Simulation summary

At the PET-OMAD-S (machine-learned potential) level, ZrGa2-type Al2Ti (+2% strain applied along the [010] axis) shows a V/N of 15.7 Å^3/atom. Experiment gives unstrained Al2Ti (Cmmm) a volume of 16.09 Å³/atom (diffraction).